formula  symmetry  case  theory  result  experiment
MoFe2B4  Immm  -  DFT-PBEsol  volume 8.1 Å³/atom  volume 8.47 Å³/atom (diffraction)
GeCO4  Cc  -  MACE-MPA-0 (machine-learned potential)  energy of formation -1.34 eV/atom  -
Li3AlGa2S6  C2  sheet, 1 layer  r2SCAN+D3(BJ)-ATM  electron affinity 4.06 eV  -
B1 lithium chloride  -  -  DFT-r2SCAN  volume 16.7 Å³/atom  volume 17.00 Å³/atom (diffraction)